First-principles data

A (100)-oriented surface of HfNb4N5 [I4/m] (3.5 Å film) was studied in EV93, where its computed band gap equals 0.00 eV. A slab model of the (10-10) surface of Zr6AlAs2 (about 13 Å thick (on the ordered crystal's own axes)) was studied in DFT-LDA, where its computed band gap equals 0.00 eV. A (100)-oriented surface of CaAuZn3 [I4mm] (4.1 Å film) was studied in HSE03, where its computed band gap equals 0.00 eV. Within HSE06 hybrid DFT, a slab model of the (100) surface of YbCuSb2 (about 13 Å thick, with Y for the outermost Yb) is found to have a computed band gap of 0.00 eV. Within HISS, a (001)-oriented surface of Ni2PtF8 [C2/m] (8.3 Å film) (remark: not the ground state) is found to have a computed band gap of 5.38 eV. Within HSE12s, the (010) surface of CaNb2O6 [C2/m] (3.8 Å film) is found to have a computed band gap of 5.15 eV. A (100)-oriented surface of RhPt5 [Cmmm] (7.8 Å film) was studied in HSE12, where its computed band gap equals 0.00 eV. Within HSE06 hybrid DFT, a (11-20)-oriented surface of CaZnOS [P6_3mc] (9.3 Å film) is found to have a computed band gap of 3.94 eV. As measured, bulk CaZnOS (P63mc) has a band gap of 4.27 eV (powder, diffuse reflectance). Within r2SCAN meta-GGA, NaCl-type GdBi is found to have a computed band gap of 0.00 eV. Mo4CoGaSe7S [R3m] was studied in HSE06 hybrid DFT (remark: doubtful: the cells may differ in a second way, such as a distortion that only some of them made, so their differences needn't come from the stated change), where its computed band gap equals 1.27 eV. Within HSE06 hybrid DFT, a (110)-oriented surface of FrGaSSe [P-1] (10.6 Å film) is found to have a computed band gap of 3.43 eV. Within HISS, V3C [Cmcm] is found to have a computed band gap of 0.00 eV. A (001)-oriented surface of FeCoNi3 [Cmcm] (3.5 Å film) was studied in HISS, where its computed band gap equals 0.00 eV. Within HSE06 hybrid DFT, Cd6ZnHgS6Te2 [P1] is found to have a computed band gap of 1.07 eV. A (11-20)-oriented surface of SrHOI [P6_3mc] (8.4 Å film) was studied in HSE06 hybrid DFT, where its computed band gap equals 4.73 eV. A (100)-oriented surface of SrMgSn [Pnma] (12.1 Å film) was studied in r2SCAN+rVV10, where its computed band gap equals 0.00 eV.